{"formula": "O8Ti3V", "sg": "C2/m, #12", "case": "(100) in-plane biaxial strain of +1.5%", "xc": "GGA-PBEsol", "magnetization M [Bohr magnetons per atom]": 0.08}
{"formula": "CaZrRh2In10", "sg": "Pmmm", "case": "-3.6% uniaxial strain along [001]", "xc": "optB88-vdW", "near-Fermi-level density of states (DOS, window half-width ≈ 0.4 eV) [states/eV per atom]": 0.422, "strain energy per atom [meV atom⁻¹]": 8.025, "uniaxial stress (+ tensile, − compressive) [GPa]": -3.144}
{"formula": "S2Se2TiZr", "sg": "P-3m1, #164", "xc": "LAK", "near-Fermi-level density of states (DOS, window half-width ≈ 0.2 eV) [states/eV per atom]": 0.072}
{"formula": "LaO9Y5", "sg": "Cm, #8", "case": "+1.6% equibiaxial strain in (001), other strain components zero", "xc": "DFT-LDA", "remark": "doubtful", "directionally averaged hole effective mass (harmonic mean) [mₑ]": 1.824}
{"formula": "Al2AsIn2Sb3", "sg": "Pmm2, #25", "case": "(100) in-plane biaxial strain of -1.6%", "xc": "HSE", "calculated direct band gap [eV]": 1.074}
{"formula": "paraelectric LiO3Ta", "xc": "GGA-PBE", "calculated direct band gap [eV]": 3.502, "expt.": "LiO3Ta (R3c): smallest direct gap = 4.9 eV (298 K)"}
{"formula": "Fe3Ni5Pt4", "sg": "Amm2, #38", "xc": "PET-OMat-S (machine-learned potential)", "remark": "without LO-TO splitting", "highest-frequency Γ mode without LO–TO splitting [cm-1]": 240}
{"formula": "chalcopyrite CuInSe2", "sg": "I-42d, #122", "case": "uniaxial strain ε = +1.5% along [110]", "xc": "PET-MAD-S 1.6 (machine-learned potential)", "mean atomic volume [Å³ per atom]": 24.7, "expt.": "unstrained CuInSe2 (I-42d): volume = 24.26 Å³/atom (diffraction)"}
{"formula": "PdFe", "sg": "P4/mmm", "case": "on the lattice of NiFe", "xc": "CHGNet 0.3.0 (machine-learned potential)", "remark": "without LO-TO splitting", "highest-frequency Γ mode without LO–TO splitting [cm-1]": 354}
{"formula": "AsTe", "sg": "Fm-3m, #225", "case": "(111) in-plane biaxial strain of +1%", "xc": "r²SCAN", "remark": "doubtful", "near-Fermi-level density of states (DOS, window half-width ≈ 0.2 eV) [states/eV per atom]": 0.496, "⟨v_F⟩ [10⁵ m/s]": 15.26}
{"formula": "zincblende BrCu", "case": "+2% equibiaxial strain in (111), other strain components zero", "xc": "HSEsol", "calculated energy band gap [eV]": 1.97, "expt.": "unstrained BrCu (F-43m): band gap = 3.08 eV (direct)"}
{"formula": "Ta2Si3C5", "sg": "R3m", "xc": "GGA-PBE", "crystal density [g/cc]": 6.978, "mean NN distance [angstrom]": 1.954, "a [angstrom]": 3.205, "unit cell dimension c [angstrom]": 40.61, "mean distance d_avg of the 4 nearest atoms from the Ta site [angstrom]": 2.073}
{"formula": "TaC", "sg": "P-62m", "case": "on the lattice of TaN", "xc": "GGA-PBEsol", "near-Fermi-level density of states (DOS, window half-width ≈ 0.2 eV) [states/eV per atom]": 0.667}
{"formula": "NbP", "sg": "P-6m2, #187", "xc": "PET-OMat-S (machine-learned potential)", "formation energy per atom [eV per atom]": -0.99}
{"formula": "AlFe2Mn", "sg": "I4/mmm, #139", "case": "(100) in-plane biaxial strain of +2%", "xc": "PET-OMat-S (machine-learned potential)", "strain energy per atom [meV atom⁻¹]": 11.19, "direction-averaged in-plane stress σ_ip (positive for tension) [GPa]": 7.122}
{"formula": "CrMo3N4", "sg": "P-6m2, #187", "xc": "optB88-vdW", "near-Fermi-level density of states (DOS, window half-width ≈ 0.2 eV) [states/eV per atom]": 0.516}
{"formula": "MgFeCo4O8", "sg": "I-4m2", "xc": "r²SCAN", "magnetization M [Bohr magnetons per atom]": 0.29}
{"formula": "AlN", "case": "uniaxial strain ε = -1.2% along [0001]", "xc": "GGA-PBEsol", "a [angstrom]": 3.122, "unit cell dimension c [angstrom]": 4.924, "crystal density [g/cc]": 3.276, "mean NN distance [angstrom]": 1.889, "shortest bond length from Al to its first coordination sphere [angstrom]": 1.889, "longest center-to-vertex distance in the Al coordination polyhedron [angstrom]": 1.896, "expt.": "unstrained AlN (point group 6mm, P63mc): density = 3.26 g/cm³; unstrained AlN (wurtzite, P63mc): a = 3.112 Å"}
{"formula": "MnSn2", "sg": "I4/mcm, #140", "xc": "GGA-PBEsol", "magnetization M [Bohr magnetons per atom]": 0.69}
{"formula": "CoMn", "sg": "Pm-3m, #221", "xc": "TPSS", "magnetization M [Bohr magnetons per atom]": 2.03}
{"formula": "pyrite-type RuTe2", "xc": "SevenNet-l3i5 (machine-learned potential)", "frequency of the lowest Γ-point optical mode (negative values denote imaginary frequencies) [cm-1]": 66.54}
{"formula": "Ge2Te5Y2", "sg": "P-3m1, #164", "xc": "GGA-PBE", "directionally averaged hole effective mass (harmonic mean) [mₑ]": 1.032}
{"formula": "FeNbO6Pb2", "sg": "P4/mmm, #123", "xc": "DFT-LDA", "magnetization M [Bohr magnetons per atom]": 0.39}
{"formula": "La2O6RuSc", "sg": "P4/mmm, #123", "xc": "GGA-PBEsol", "mean atomic volume [Å³ per atom]": 12.5}
{"formula": "BiPb", "sg": "C2/m, #12", "xc": "r²SCAN", "near-Fermi-level density of states (DOS, window half-width ≈ 0.2 eV) [states/eV per atom]": 0.527}
{"formula": "Ge3Ni3RuSi", "sg": "Pm, #6", "case": "(001) in-plane biaxial strain of -2.4%", "xc": "GGA-PBEsol", "calculated energy band gap [eV]": 0.00}
{"formula": "cadmoselite (CdSe)", "xc": "HSE", "calculated energy band gap [eV]": 1.17, "expt.": "band gap = 1.73 eV (wurtzite, at Γ)"}
{"formula": "GeSi4Sn", "sg": "P-1, #2", "xc": "r²SCAN", "calculated energy band gap [eV]": 0.65}
{"formula": "TaCoAl", "sg": "Cmmm", "case": "at 1.5 GPa", "xc": "GGA-PBE", "near-Fermi-level density of states (DOS, window half-width ≈ 0.2 eV) [states/eV per atom]": 0.811}
{"formula": "AlN4Sc2Y", "sg": "Cmme, #67", "xc": "r²SCAN", "directionally averaged hole effective mass (harmonic mean) [mₑ]": 0.390, "energy relative to the I4/mmm ordering [meV atom⁻¹]": 33.22}
{"formula": "CeH6Sr", "sg": "R-3m, #166", "case": "applied [0001]–[1-100] shear of +1.12%", "xc": "MACE-MPA-0 (machine-learned potential)", "strain energy per atom [meV atom⁻¹]": 0.186, "shear stress τ [GPa]": 0.514}
{"formula": "SeTe7Ti2W2", "sg": "P3m1, #156", "xc": "GGA-PBEsol", "near-Fermi-level density of states (DOS, window half-width ≈ 0.4 eV) [states/eV per atom]": 0.441}